Computed values

HfZrGe2 [P4/mmm] / DFT (LDA) / volume per atom: 19.1 A^3/atom
tetragonal Se1 Si1 Y2 [I41/amd] / MACE-MPA-0 (machine-learned potential) / E_f: -1.35 eV/atom
trigonal C1 Sc6 Sn2 [P-3m1], lattice parameters set to Sc6Sn2O values / DFT-r2SCAN / computed VBM–CBM gap: 0.00 eV
triclinic Br2 Cl1 Cu2 Hg1 I1 [P1] / GFN1-xTB (tight binding) / polycrystalline shear wave velocity: 1.271 km/s / Debye temperature Θ_D from the average sound velocity: 137.2 K
tetragonal Cu4 La4 O4 S1 Se3 [P4mm] / DFT-r2SCAN / wavenumber of the lowest-lying optical phonon at the Brillouin zone centre (negative if imaginary): 62.67 cm^-1
cadmium dolomite (CdMgC2O6) / DFT-PBEsol / volume per atom: 10.3 A^3/atom; vs observed: volume = 10.30 Å³/atom (diffraction)
rhombohedral C5 Mo2 Si3 [R3m] / PET-OMAD-S (machine-learned potential) / wavenumber of the lowest-lying optical phonon at the Brillouin zone centre (negative if imaginary): 75.66 cm^-1
cubic O6 Ra2 Sb1 Y1 [Fm-3m] / DFT (LDA) (remark: doubtful: it includes the strain energy of another functional's geometry) / E_f: -3.05 eV/atom
α-SrSiO3 [C2/c], +1.2% biaxial strain in the (001) plane / DFT-PBEsol / static ε_r: 8.0; vs observed: unstrained SrSiO3 (C2/c): static permittivity = 7 (approximate value)
tetragonal Co1 Ir4 [I4/m] / SCAN+rVV10 / magnetic moment: 0.44 μ_B/atom
tetragonal Co1 Fe1 Si4 [I422] / DFT-PBEsol / density: 5.289 g/cm^3 / mean NN distance: 2.375 angstrom / lattice constant a: 5.432 angstrom / cell length c: 4.833 angstrom / mean interatomic distance between silicon and its 15 nearest neighbouring atoms: 2.731 angstrom
rhombohedral Au1 Ni1 Sr1 Zn1 [R3m] / BLYP / volume per atom: 22.8 A^3/atom